{"formula": "orthorhombic cadmium metatitanate", "sg": "Pnma", "xc": "HSE06", "theoretical minimum direct band gap [eV]": 3.75, "calculated density [g/cm^3]": 6.35, "decomposition energy (negative if stable) [meV/atom]": 41, "experiment": "band gap = 2.8 eV (powder, diffuse reflectance), density = 6.32 g/cm³ (perovskite)"}
{"formula": "VMoO5", "sg": "P4/n", "xc": "r2SCAN+U+rVV10", "modulus of rigidity [GPa]": 37, "elastic modulus (E) [GPa]": 83}
{"formula": "LaSiAsPH", "sg": "Pca2₁", "xc": "r2SCAN", "net spin moment [μB per atom]": 0.0}
{"formula": "Sc₂O₃ (scandium sesquioxide)", "sg": "R3̄c", "case": "temperature: 300", "xc": "Boltzmann equation in PET-MAD, on a structure that the potential relaxed and DFT didn't", "isotropic average of the lattice thermal conductivity κ_l at 300 K from MLP-based BTE calculations [W/mK]": 15.41, "MLIP-BTE lattice thermal conductivity κ_L in the best-conducting direction at 300 K [W/mK]": 16.60, "phonon thermal conductivity κ_ph in the direction where it is lowest, from the Boltzmann equation with an ML potential at 300 K [W/mK]": 14.82, "lattice thermal conductivity anisotropy ratio κ_max/κ_min at 300 K (BTE, machine-learned potential)": 1.12, "mean phonon thermal conductivity κ_ph at 300 K for isotopically pure material (Boltzmann transport, machine-learned force field) [W/mK]": 15.42, "phonon ⟨Γ/ω⟩ at 300 K (MLIP, BTE) [%]": 1.40, "experiment": "Sc2O3 (Ia-3): thermal conductivity = 17 W/(m K) (polycrystal, 300 K)"}
{"formula": "InBi₃", "sg": "Pm3̄m", "xc": "r2SCAN+rVV10", "modulus of rigidity [GPa]": 8, "elastic modulus (E) [GPa]": 22}
{"formula": "BaPdF₄", "sg": "P4/mbm", "xc": "r2SCAN+rVV10", "mean atomic volume [Å³/atom]": 17}
{"formula": "Ag2Au3", "sg": "P4/m", "xc": "r2SCAN", "mean atomic volume [Å³/atom]": 17}
{"formula": "Ba₂Pb(TeO₃)₃", "sg": "P3", "case": "(011̄2) slab", "xc": "r2SCAN+rVV10", "E_surf [J/m²]": 0.4}
{"formula": "VBO₄", "sg": "P2/c", "xc": "r2SCAN", "mean atomic volume [Å³/atom]": 12}
{"formula": "Pb₂MgMoO₆", "sg": "Pnma", "xc": "r2SCAN+U", "bulk modulus B_0 [GPa]": 91}
{"formula": "Pb₃LaP₃Se₃S₉", "sg": "R3c", "case": "temperature: 300", "xc": "Boltzmann equation in PET-MAD, on a structure that the potential relaxed and DFT didn't", "isotropic average of the lattice thermal conductivity κ_l at 300 K from MLP-based BTE calculations [W/mK]": 0.45, "MLIP-BTE lattice thermal conductivity κ_L in the best-conducting direction at 300 K [W/mK]": 0.49, "phonon thermal conductivity κ_ph in the direction where it is lowest, from the Boltzmann equation with an ML potential at 300 K [W/mK]": 0.43, "lattice thermal conductivity anisotropy ratio κ_max/κ_min at 300 K (BTE, machine-learned potential)": 1.15, "mean phonon thermal conductivity κ_ph at 300 K for isotopically pure material (Boltzmann transport, machine-learned force field) [W/mK]": 0.45, "phonon ⟨Γ/ω⟩ at 300 K (MLIP, BTE) [%]": 4.20}
{"formula": "Mg₂Ni₃Ge", "sg": "R3̄m", "xc": "r2SCAN+rVV10", "net spin moment [μB per atom]": 0.0}
{"formula": "BaSr₂PbTe₄", "sg": "Pmmm", "xc": "HSE06", "theoretical energy band gap [eV]": 2.2}
{"formula": "Sc₂CF", "sg": "P4/mmm", "xc": "r2SCAN", "rms electron velocity at the Fermi level [10⁵ m/s]": 4.92, "plasma frequency along the a axis [eV]": 4.20, "intraband plasma frequency for b-axis polarisation [eV]": 4.20, "c-axis plasma energy ħω_p [eV]": 4.64}
{"formula": "Cs₆Cd₆Te₁₁", "sg": "P1", "xc": "HSE06", "theoretical minimum direct band gap [eV]": 1.01}
{"formula": "SbNOF₆", "sg": "I2₁3", "xc": "HSE06", "theoretical minimum direct band gap [eV]": 5.39}